DFT results

Within HSE06@PBE, rocksalt MgTe (+2% uniaxial strain along [111]) is found to have a theoretical smallest direct gap of 3.030 eV. Measurements on unstrained MgTe (F-43m) find a band gap of 3.5 eV (quoted in the Experimental column of Table 1). TiO2 (space group Pnma) was studied in PBE, where its theoretical smallest direct gap equals 3.169 eV. When TiO2 (anatase, I41/amd) is measured, the smallest direct gap is 3.5 eV. Al4GaSb5 (space group Imm2, No. 44) was studied in r2SCAN, where its theoretical smallest direct gap equals 1.520 eV. As measured, Al0.8Ga0.2Sb (alloy, F-43m) has a band gap of 1.49 eV (300 K, cast ingot, p-type 8.6e17 to 2.8e18 cm-3, optical). Within PBEsol, N2O3Rb2SSe2 (space group Pm, No. 6) is found to have a theoretical smallest direct gap of 1.178 eV. Within PBE0, S4Se3Zn7 (space group R3m, No. 160) (R3m order with 14% unlike pairs) is found to have a theoretical smallest direct gap of 3.183 eV. Within PBE, marcasite FeS2 is found to have a theoretical smallest direct gap of 1.116 eV. SSeW (space group P-6m2, No. 187) (-3% biaxial strain in the (0001) plane, other dimensions held) was studied in PBE0, where its theoretical smallest direct gap equals 2.756 eV. When SSeW (alloy, P63/mmc) is measured, the optical gap is 1.77 eV (1 layer, micro-photoluminescence peak). Within GW (G0W0 from PBE), 1T-HfS2 (+1% biaxial strain in the (0001) plane) is found to have a theoretical smallest direct gap of 2.902 eV. pyrite-type MgTe2 was studied in r2SCAN, where its theoretical smallest direct gap equals 1.394 eV. Pb2Bi2Te5 (space group Cm) was studied in HSE06, where its theoretical smallest direct gap equals 0.422 eV. Within HSE06@PBE, Cl3In (space group R-3c, No. 167) is found to have a theoretical smallest direct gap of 3.289 eV. wurtzite AsGa (space group P63mc, No. 186) was studied in PBEsol, where its theoretical smallest direct gap equals 0.185 eV. In the lab, AsGa (sphalerite, F-43m) shows a band gap of 1.42 eV (298 K). B7InN8 (space group Amm2, No. 38) was studied in rev-vdW-DF2, where its theoretical smallest direct gap equals 0.799 eV. Within HSE06@PBE, a sheet of Hf2S6Zr (-1% biaxial strain in its plane) is found to have a theoretical smallest direct gap of 2.120 eV. KNbO3 (space group Amm2, No. 38) (+1% uniaxial strain along [100]) was studied in HSE06@PBE, where its theoretical smallest direct gap equals 4.789 eV. Within r2SCAN+D3(BJ), Cl2Zn (space group R-3m, No. 166) (at 1.5 GPa) is found to have a theoretical smallest direct gap of 4.879 eV.